According to HSE06, CaGa2SiN4 [I-42m] (at 3 GPa) has a calculated band gap of 3.22 eV.

At the DSH level, Cd3PBrI2 [Pm] (-0.75% uniaxial strain along [010]) shows a calculated band gap of 2.82 eV.

According to B3PW91, RbLiO [P4/nmm] (on the lattice of KLiO) has a calculated band gap of 5.05 eV.

According to LDA, Ca2LaNbO6 [R3] (+2% biaxial strain in the (0001) plane) has a calculated band gap of 3.73 eV.

At the r2SCAN level, Sn3C [P63mc] shows a calculated band gap of 0.00 eV.

According to HSE06, ordered WNbS2Te0.5Se1.5 [Pm] has a calculated band gap of 0.00 eV.

At the HSE06 level, NbSiC [P4/nmm] shows a calculated band gap of 0.00 eV.

As measured, CdZn3Se4 (alloy, F-43m) has a band gap of 2.46 eV (film, 15 K, photoluminescence). At the r2SCAN level, CdZn3Se4 [P-4m2] shows a calculated band gap of 1.54 eV.